First-principles data

cubic Pd3Mo (Pm-3m, no. 221) / r2SCAN / net spin moment 0.0 μ_B/atom
trigonal InScN2 (P3m1, no. 156), uniaxial strain ε = -3.6% along [0001] / r2SCAN / harmonic mean of the directional hole effective masses 0.567 mₑ / strain energy per atom 1.459 meV/atom / σ (uniaxial, tension positive) -0.586 GPa
orthorhombic SiGe3C (Imm2, no. 44) / MACE-MPA-0 (machine-learned potential) / incompressibility 94 GPa
orthorhombic CBr2O4 (Pna2_1, no. 33) / rVV10 / atomic volume 16 Å^3/atom
triclinic C20H17ClN2O4 (P1, no. 1), under 8 GPa pressure / HSE06+D3 / atomic volume 8 Å^3/atom [observed: C20H17ClN2O4 (P1) at ambient pressure: volume = 10.29 Å³/atom (296 K, diffraction)]
Ga3Al3N5As (Pmm2) / LDA (remark: doubtful: it includes the strain energy of another functional's geometry) / formation energy -1.1 eV atom⁻¹
A15 IrNb3, +1.2% isotropic strain within the (111) plane / PBEsol / atomic volume 17 Å^3/atom [observed: unstrained IrNb3 (Pm-3n): volume = 16.92 Å³/atom (diffraction)]
trigonal FeTaTe2 (P3m1, no. 156), ++− spin pattern / r2SCAN+D3(BJ) / net spin moment 0.1 μ_B/atom
tetragonal calcium molybdenum oxide (P4/nbm, no. 125) / PBEsol / optical absorption threshold at 10 per micron 3.691 eV / power reflection coefficient at 589 nm 17.66 % / n at 589 nm 2.450 / Im(ñ) at 589 nm 0.000 / n at 193 nm 2.417 [observed: CaMoO4 (powellite, tetragonal, I41/a): refractive index = 1.974 (at 589 nm)]
tetragonal Bi2NiCoCe (P4/nmm, no. 129) / PBEsol / atomic volume 20 Å^3/atom
tetragonal CrV4S4 (I4/m, no. 87) / r2SCAN / formation energy -0.9 eV atom⁻¹
Mg2SnTe4 (I-42m) / rVV10 / calculated band gap Eg 0.6 eV
tetragonal AuCaP (I-4m2, no. 119) / HSE06 / incompressibility 79 GPa
orthorhombic CdHf3C (Cmcm, no. 63), keeping the Hf3AlC lattice / HSE06 / density of states within about 0.2 eV of the Fermi energy 0.372 states/eV per atom
cubic Co3Fe (Pm-3m, no. 221) / v2-sregTM / density of states within about 0.2 eV of the Fermi energy 0.730 states/eV per atom / ⟨vF⟩ 4.043 10⁵ m/s / spin polarisation near the Fermi level -60.21 % / largest single-site spin moment (m_max) 2.616 Bohr magnetons
MgCd2Sn2S5 (R-3m) / r2SCAN / D_calc 5.002 g cm⁻³ / mean distance to the closest neighbouring atom 2.759 Å / lattice parameter a 3.921 Å / cell parameter along the c axis 48.38 Å / average of the 6 shortest interatomic distances from the S site 2.782 Å
cubic Ir2FeGe (Fm-3m, no. 225) / optB88-vdW+SOC / density of states within about 0.2 eV of the Fermi energy 1.234 states/eV per atom / largest single-site spin moment (m_max) 2.837 Bohr magnetons / maximum absolute site-resolved orbital moment m_orb 0.047 Bohr magnetons
monoclinic Cu2MgSiSSe3 (Cm, no. 8), -0.8% isotropic strain within the (001) plane / WC / harmonic mean of the directional hole effective masses 0.459 mₑ
monoclinic Zn2MgCl6 (C2/m, no. 12) / r2SCAN / calculated minimum direct band gap 5.230 eV
tetragonal Cu4SrSb4 (I4/m, no. 87) / GAM / density of states within about 0.2 eV of the Fermi energy 0.308 states/eV per atom
orthorhombic dicalcium stannate (Pbam, no. 55), +3% isotropic strain within the (010) plane / PET-MAD-S 1.6 (machine-learned potential) / atomic volume 13 Å^3/atom [observed: unstrained Ca2SnO4 (Pbam): volume = 13.02 Å³/atom (diffraction)]
triple perovskite barium nickel niobate / PBEsol (remark: doubtful) / harmonic mean of the directional hole effective masses 3.727 mₑ
orthorhombic Bi2AgAu2Ni3 (Amm2, no. 38) / PBEsol / atomic volume 17 Å^3/atom
rhombohedral Cu5Ni (R32, no. 155) / r2SCAN+rVV10 / density of states within about 0.2 eV of the Fermi energy 0.411 states/eV per atom